Simulation summary

Ge2 O6 Si1 in P42/mnm, #136; HSE; calculated lowest direct bandgap: 4.82 eV; mass per unit volume: 5.68 g/cc; energy above the convex hull of competing phases: 74 meV atom⁻¹
NaNbO3 (sodium metaniobate) in Pna21, #33; r²SCAN; atomic volume: 11.8 Å³ per atom [expt.: NaNbO3 (Pbcm): volume = 11.88 Å³/atom (diffraction)]
Au6 Co1 Pd2 Zn9 in P-31m, #162, double counting: fixed, bands: r2scan, kelvin: 600; r²SCAN+DMFT at 600 K with a fixed double counting, paramagnetic; charge gap of the paramagnetic DMFT solution: 0.0 eV; DMFT mass enhancement: 1.40; maximum persistent local magnetic moment along one axis in the paramagnetic state (DMFT): 0.60 Bohr magnetons; largest single-axis instantaneous local moment from dynamical mean-field theory: 1.30 Bohr magnetons
Ni5 Sb1 Te7 in C2/m, #12, no spin; r²SCAN+rVV10; atomic volume: 21.2 Å³ per atom
N4 Sc2 Sn3 in P3m1, #156; r²SCAN+rVV10; atomic volume: 17.6 Å³ per atom
ScV2Ge in P4/mmm; r²SCAN; atomic volume: 17.1 Å³ per atom
Au4 O5 Te1 (1 0 1) surface in I-4m2, #119; r²SCAN; γ_surf: 0.53 J/m^2
Cr1 Ru3 Si4 in R3, #146; r²SCAN; shear elastic modulus: 122 GPa; elastic modulus (E): 309 GPa